Simulation summary

Calculations on CoNi<sub>5</sub> (No. 189) with PBEsol+SOC yield a net magnetic moment μ of 0.81 μ_B/atom. With GGA-PBEsol, we obtain for Ti<sub>2</sub>Te<sub>3</sub> (No. 148) a density of states within about 0.2 eV of the Fermi energy of 0.678 states/eV per atom. Calculations on MnS<sub>2</sub> (No. 186) (biaxially strained by -3.6% in the (0001) plane) with rev-vdW-DF2 yield a volume per atom of 16.9 A^3/atom. In experiments on unstrained MnS2 (Pa-3), the volume is 18.76 Å³/atom (diffraction). Calculations on SbSeI (No. 62) with r2SCAN+D3(BJ) yield a length of lattice vector a of 8.836 Å, a unit cell dimension b of 4.139 Å, a unit cell dimension c of 10.53 Å, a ρ of 5.653 g cm⁻³, an average nearest-neighbor distance of 2.792 Å and a d<sub>min</sub>(Se–first shell) of 2.620 Å. Experimentally, it has a = 8.708, b = 4.131, c = 10.422 Å (on the paper's own axes) and a density of 5.88 g/cm³ (298 K, X-ray). With mBEEF, we obtain for orthorhombic RbAsS3 (Immm) a hole effective mass (harmonic mean over directions) of 1.315 m_e. Calculations on Ta2B (I4/mcm) (+4.5% biaxial strain in the (001) plane) with r2SCAN-L yield a volume per atom of 14.5 A^3/atom. In experiments on unstrained Ta2B (I4/mcm), the volume is 13.56 Å³/atom (diffraction). With BLYP, we obtain for Ta<sub>3</sub>Os (No. 223) (+1.5% uniaxial deformation along [110]) a density of states within about 0.2 eV of the Fermi energy of 0.614 states/eV per atom. With RPA@r2SCAN, we obtain for BaAs (No. 187) a ΔE<sub>f</sub> of -1.21 eV atom⁻¹.